DFT results

Compound & Space group & Case & experiment & Functional & Remark & Highest Γ-point phonon frequency [1/cm] \\
\hline
BaRh$_2$GeAs & No. 107 & under biaxial strain of +3% in the (001) plane, other dimensions fixed & - & r2SCAN meta-GGA & without LO-TO splitting & 232 \\
GaAl5Sb5As & Cm & - & - & PET-OMAD-S (machine-learned potential) & without LO-TO splitting & 341 \\
ZnBiI & Cmcm & -0.8% uniaxial strain along [001] & - & DFT-LDA & without LO-TO splitting & 200 \\
B27 titanium monosilicide & - & - & - & HSE06 hybrid DFT & without LO-TO splitting & 473 \\
Co$_3$NiAl$_4$ & No. 229 & - & - & MACE-MPA-0 (machine-learned potential) & without LO-TO splitting & 356 \\
SrGdO$_4$ & No. 8 & - & - & HSE06 hybrid DFT & doubtful: the cells may be in different spin or electronic states, so their differences needn't come from the stated change; without LO-TO splitting & 1286 \\
HfZrS$_2$Te$_2$ & No. 8 & - & - & rVV10 & without LO-TO splitting & 293 \\
TaSi$_3$Ge$_4$ & No. 160 & - & - & PET-OMAD-S (machine-learned potential) & without LO-TO splitting & 396 \\
Heusler FeCo$_2$Ge & No. 225 & +0.8% strain applied along the [111] axis & - & MACE-MPA-0 (machine-learned potential) & without LO-TO splitting & 220 \\
alpha-quartz silicon dioxide & No. 154 & - & highest zone-centre phonon = 1157 cm⁻¹ (1.5 K, infrared reflectivity fit) & non-SCC DFTB (tight binding) & without LO-TO splitting & 1178 \\
Gd$_6$TeO$_{12}$ & No. 148 & - & - & r2SCAN meta-GGA & without LO-TO splitting & 685 \\
MgZrZn & No. 129 & under biaxial strain of +3.6% in the (001) plane, other dimensions fixed & - & r2SCAN meta-GGA & without LO-TO splitting & 209 \\
Sr2RuInO6 & Fm-3m & - & - & GGA-PBEsol & not the ground state; without LO-TO splitting & 818 \\
Sn$_3$Ge$_3$Pb$_2$ & No. 160 & - & - & r2SCAN meta-GGA & without LO-TO splitting & 239 \\
Au3NbTe4 & P-43m & -1% biaxial strain in the (110) plane & - & GGA-PBEsol & without LO-TO splitting & 226 \\
W2ZnSi3 & P4mm & - & - & PET-OMat-S (machine-learned potential) & without LO-TO splitting & 370 \\